We ran SevenNet-l3i5 (machine-learned potential) on CsRbHOBr (#8) (remark: without LO-TO splitting) and found that its top zone-centre optical mode is 3686 cm^-1.

We ran SevenNet-0 (machine-learned potential) on Zr2CrN (R-3m) (remark: without LO-TO splitting) and found that its top zone-centre optical mode is 493 cm^-1.

We ran DFT (PBEsol) on As₂GeO₅ (#36) (remark: without LO-TO splitting) and found that its top zone-centre optical mode is 875 cm^-1.

We ran SevenNet-l3i5+D3(BJ) (machine-learned potential) on ordered ZnHf₀.₅Ti₀.₅O₃ (#146) (remark: without LO-TO splitting) and found that its top zone-centre optical mode is 748 cm^-1.

When ordered Ba₀.₅Sr₀.₅Ge₂As₂ (#10) is calculated with r2SCAN+rVV10 (remark: without LO-TO splitting), the top zone-centre optical mode is 220 cm^-1.

When K₂Ag₂ThS₄ (#12) (-1.6% uniaxial strain parallel to [100]) is calculated with hybrid DFT (HSE06) (remark: without LO-TO splitting), the top zone-centre optical mode is 288 cm^-1.

We ran PET-OMAD-S (machine-learned potential) on NaTaN2 (R-3m) (remark: without LO-TO splitting) and found that its top zone-centre optical mode is 664 cm^-1.

When AgIn₂AsS₂ (#119) is calculated with DFT (PBEsol) (remark: without LO-TO splitting), the top zone-centre optical mode is 290 cm^-1.

When In₂AlN₃ (#156) ((0001) biaxial strain, ε = -2%) is calculated with DFT (r2SCAN) (remark: without LO-TO splitting), the top zone-centre optical mode is 774 cm^-1.

We ran DFT (r2SCAN) on TaAs (I41md) (+1.5% uniaxial strain along [001], other dimensions held) (remark: without LO-TO splitting) and found that its top zone-centre optical mode is 252 cm^-1. In experiments on TaAs (I41md), the highest zone-centre phonon is 261 cm⁻¹ (at room temperature, by polarised Raman scattering, on a single crystal).

We ran DFT (PBEsol) on Pt5Pd (Cmmm) (remark: without LO-TO splitting) and found that its top zone-centre optical mode is 206 cm^-1.

When LiFeI₄ (#82) is calculated with HISS (remark: not the ground state; without LO-TO splitting), the top zone-centre optical mode is 277 cm^-1.

We ran DFT (PBEsol) on Sc₂Pd₂AgAu (#38) (remark: without LO-TO splitting) and found that its top zone-centre optical mode is 244 cm^-1.

We ran DFT (r2SCAN) on Na₂ScCl₅ (#123) (remark: without LO-TO splitting) and found that its top zone-centre optical mode is 384 cm^-1.

We ran MACE-MPA-0 (machine-learned potential) on CsRbSn₂O₃ (#5) (remark: without LO-TO splitting) and found that its top zone-centre optical mode is 561 cm^-1.

We ran DFT (r2SCAN) on HfNiCuIn (#216) (remark: without LO-TO splitting) and found that its top zone-centre optical mode is 183 cm^-1.

When AgTl₂GaF₆ (#164) is calculated with DFT (PBEsol) (remark: without LO-TO splitting), the top zone-centre optical mode is 486 cm^-1.

When MgScCu₄ (#216) (-1% uniaxial strain parallel to [111]) is calculated with DFT (r2SCAN) (remark: without LO-TO splitting), the top zone-centre optical mode is 304 cm^-1.

We ran DFT (r2SCAN) on Ga2AlP3 (Pmm2) (remark: without LO-TO splitting) and found that its top zone-centre optical mode is 453 cm^-1.

When NaLi₂AsBr₆ (#148) is calculated with PET-OMat-S (machine-learned potential) (remark: without LO-TO splitting), the top zone-centre optical mode is 278 cm^-1.

When MgFeF₆ (#148) is calculated with DFT (r2SCAN) (remark: without LO-TO splitting), the top zone-centre optical mode is 614 cm^-1.

We ran PET-MAD-S 1.6 (machine-learned potential) on MoSe3 (P6322) (remark: without LO-TO splitting) and found that its top zone-centre optical mode is 279 cm^-1.

We ran hybrid DFT (HSE06) on Rb₂MoO₂S₂ (#15) (remark: without LO-TO splitting) and found that its top zone-centre optical mode is 913 cm^-1.

We ran N12 on In2AlAsSb2 (P3m1) (remark: without LO-TO splitting) and found that its top zone-centre optical mode is 354 cm^-1.

We ran DFT (r2SCAN) on SrZnW₂O₈ (#82) (remark: without LO-TO splitting) and found that its top zone-centre optical mode is 929 cm^-1.

When PbGe₈Si₃ (#156) (+0.75% shear deformation between [11̄00] and [112̄0]) is calculated with DFT (r2SCAN) (remark: without LO-TO splitting), the top zone-centre optical mode is 390 cm^-1.

When TiNbSi₂ (#71) is calculated with DFT (PBEsol) (remark: without LO-TO splitting), the top zone-centre optical mode is 389 cm^-1.

When Pb₄CdS₅ (#166) is calculated with DFT (PBEsol) (remark: without LO-TO splitting), the top zone-centre optical mode is 240 cm^-1.

When CaIr2Ge2 (I4/mmm) is calculated with DFT (LDA) (remark: without LO-TO splitting), the top zone-centre optical mode is 305 cm^-1.

We ran DFT (PBEsol) on Cs₂PdS₂ (#71) (remark: without LO-TO splitting) and found that its top zone-centre optical mode is 315 cm^-1.

When FeCo₂Sb (#139) ((001) biaxial strain, ε = -0.5%) is calculated with DFT (PBEsol) (remark: without LO-TO splitting), the top zone-centre optical mode is 242 cm^-1.

We ran SevenNet-0 (machine-learned potential) on Ir₅Ni (#123) ((110) biaxial strain, ε = -1%) (remark: without LO-TO splitting) and found that its top zone-centre optical mode is 166 cm^-1.